Simulation summary

r2SCAN with HSE06 band edges run on tetragonal Mg3SrSiN4 in I41/a, Li atom occupying a Mg lattice site, crystallographic site 16f, atomic coordinates (0.02, 0.41, 0.56) (remark: further charges may be stable) finished: ε(0/−) − Ev = 0.67 eV, Ec − ε(0/−) = 3.09 eV
r2SCAN+rVV10 run on monoclinic PdNiBa4 in C2/c finished: magnetic moment = 0.1 μB/atom
r2SCAN with HSE06 band edges run on monoclinic BaSi2O5 (barium disilicate) in C2/c, K atom occupying a Ba lattice site, crystallographic site 8f, atomic coordinates (0.16, 0.45, 0.44) (remark: further charges may be stable) finished: no. of unpaired e⁻ (charge 0) = 1, no. of unpaired e⁻ (charge -1) = 0.00
r²SCAN run on orthorhombic Co3YP2 in Pmmn, (010) surface, Co termination above P finished: E_vac − EF = 3.8 eV
r²SCAN run on hexagonal MoFeN2 in P63/mmc, (10-14) surface, N termination above FeMo finished: surface formation energy = 2.2 J/m2
HSE run on orthorhombic MoWS4 in Cmm2, antisite S on the W sublattice finished: ε(0/−) − Ev = 0.75 eV, Ec − ε(0/−) = 0.78 eV, ε(−/2−) − Ev = 1.40 eV, Ec − ε(−/2−) = 0.13 eV
HSE run on orthorhombic Al6Sr2O11 in Pnnm, (010) surface, 2 Al termination above O, from the bulk band edges finished: IP = 7.4 eV
r²SCAN run on triclinic CuWO4 (copper tungstate) in P-1, (221) surface, 2 O termination above CuO, from the bulk band edges finished: IP = 7.6 eV
r²SCAN run on hexagonal Al2Pt3Sr in P6/mmm, (10-10) surface, half a layer of SrPt termination above Al finished: change in distance of the outermost Sr atoms from the slab midplane on relaxation = -0.20 Å, change in distance of the outermost Pt atoms from the slab midplane on relaxation = -0.13 Å
r2SCAN with HSE06 band edges run on monoclinic Ba(N3)2 (barium azide) in P21/m, Si atom occupying a N lattice site, 2e (0.35, 0.25, 0.89), μi from equilibrium with the host's decomposition phases (remark: further charges may be stable) finished: ΔHf (EF = E_VBM + Eg/2) = 5.18 eV
DD-RSH-CAM run on monoclinic SnMg4Se6 in Cc, H in an interstitial position finished: ε(+/−) − Ev = 2.28 eV, Ec − ε(+/−) = 1.04 eV
r²SCAN run on Zr0.5Cr0.5N in Fm-3m, substitutionally disordered alloy finished: ΔE_mix = 119.5 meV/atom, regular-solution interaction parameter = 0.956 eV per shared site, calculated density = 6.64 g cm⁻³, (V − V_Vegard)/V_Vegard = 3.0 %
HSE run on La2ScRhO6 in P21/c, (001) surface, ending in half a plane of La2O2 over 2 O, from the bulk band edges finished: IP = 4.0 eV
r2SCAN+rVV10 run on rhombohedral ZrSe2 (zirconium diselenide) in R-3m, (0001) surface, Se termination above Zr finished: surface formation energy = 0.1 J/m2
r2SCAN+rVV10 with HSE06 band edges run on SnO in Pmn21, Gd on Sn's site (remark: 4f levels left out) finished: ε(+/0) − Ev = 2.04 eV, Ec − ε(+/0) = 0.04 eV
r²SCAN run on tetragonal Rh3P2 in P-4m2, (100) surface, Rh2P termination above RhP finished: E_vac − EF = 4.9 eV
HSE run on zinc-blende SiGe in F-43m, vacancy of Ge next to a vacancy of Si, an ordered alloy (remark: v_Ge–v_Si can rearrange into a lower defect; v_Ge(0) can rearrange into a lower defect) finished: pair binding energy for EF at the VBM (> 0 is attractive) = 1.90 eV
r²SCAN run on orthorhombic NiTi4C2 in Cmcm, (010) surface, 2 Ti termination above Ti and, on the other side, Ti termination above Ni finished: average surface energy = 3.14 J/m2, directionally averaged mean tensile surface stress f = 1.1 N/m
r2SCAN+U run on ε-ferric oxide, (010) surface, O termination above half a layer of O and Fe, from the bulk band edges finished: IP = 7.1 eV; vs experiment: Fe2O3 (hematite (alpha, corundum type), R-3c): ionisation energy 6.6 eV (film, photoelectron spectroscopy)
r2SCAN+rVV10 with HSE06 band edges run on rhombohedral ZnCdSe2 in R3m, N atom occupying a Se lattice site, 3a site at x = 0, y = 0, z = 0.62, growth conditions giving the lowest defect formation energy finished: ΔHf (EF = E_VBM + Eg/2) = 2.23 eV
r²SCAN run on monoclinic Sc6C2NS3 in C2/m, (001) surface, half a layer of S termination above 3 Sc finished: change in distance of the outermost S atoms from the slab midplane on relaxation = -0.08 Å
r2SCAN with HSE06 band edges run on tetragonal Zn2TiO4 (zinc orthotitanate) in P4322, Cl atom occupying an O lattice site, 8d site (0.02, 0.26, 0.25) (remark: further charges may be stable) finished: no. of unpaired e⁻ (charge +1) = 0.00, no. of unpaired e⁻ (charge 0) = 1
r2SCAN+rVV10 run on tetragonal Pd2BaSb2 in I4/mmm, (103) surface, Pd termination above Sb finished: scalar surface stress ½ Tr f (positive if tensile) = 0.1 N/m
r2SCAN+rVV10 run on triclinic C10H14CdN4O4 in P-1, (011) surface, H termination above H (out of NH2), C, C (out of CN), C, H, N (out of CN), NH (out of NH2), H and C finished: change in distance of the outermost H atoms from the slab midplane on relaxation = 0.05 Å